First-principles data

Within DFT (r2SCAN), Pb2PF (R-3m, no. 166) is found to have a formation energy per atom of -0.94 eV per atom.

As measured, PtTe2 (P-3m1) has a formation enthalpy of -81 kJ/mol (powder, 298.15 K, calorimetry). PtTe2 (P-3m1) was studied in DFT-LDA, where its formation energy per atom equals -0.43 eV per atom.

Within DFT-LDA, HfZrO4 (P2_12_12_1, no. 19) (remark: doubtful: it includes the strain energy of another functional's geometry) is found to have a formation energy per atom of -3.91 eV per atom.

TaWMo2P4 (Amm2, no. 38) was studied in MS2 (remark: doubtful: it includes the strain energy of another functional's geometry), where its formation energy per atom equals -0.58 eV per atom.

Rb2SnBr2I4 (Imm2) was studied in SevenNet-0+D3(BJ) (machine-learned potential), where its formation energy per atom equals -1.32 eV per atom.

Within SevenNet-0 (machine-learned potential), a 2D slab of SnGeBi2Sb2Te8 is found to have a formation energy per atom of -0.22 eV per atom.

In2Ga4As3P3 (Cm, no. 8) was studied in DFT (PBEsol), where its formation energy per atom equals -0.28 eV per atom.

Within MACE-MPA-0 (machine-learned potential), K3NaTe2O6 (P-3, no. 147) is found to have a formation energy per atom of -1.64 eV per atom.